Calculated properties

| Compound | Symmetry | Case | Theory | Calculated Eg [eV] | lab value |
|---|---|---|---|---|---|
| TiFeCl6 (titanium iron chloride) | - | two-dimensional crystal | revPBE | 0.00 | - |
| Ag2InAlO4 (silver indium aluminum oxide) | P-1 | C2/m order | HSEsol | 2.07 | - |
| Na3Cu5O4 | Cm | - | GW (G₀W₀@PBE) | 1.90 | - |
| CdS (cadmium sulfide) | P63mc | +1% biaxial strain in the (10-10) plane, other dimensions held | DFT-HSE06 | 2.03 | unstrained CdS (phase not stated): band gap = 2.4 eV (bulk crystal) |
| Heusler Ru2HfSn | Fm-3m | - | DFT-PBEsol | 0.00 | - |
| rock-salt SrO | Fm-3m | at 2 GPa | HSE06@PBE | 5.02 | SrO (Fm-3m) at ambient pressure: band gap = 5.7 eV |
| zincite (ZnO) | - | - | GW (G₀W₀@PBE) | 2.01 | band gap = 3.2 eV (bulk) |
| Re3P2S3 | P-62m | - | DFT-r2SCAN | 0.00 | - |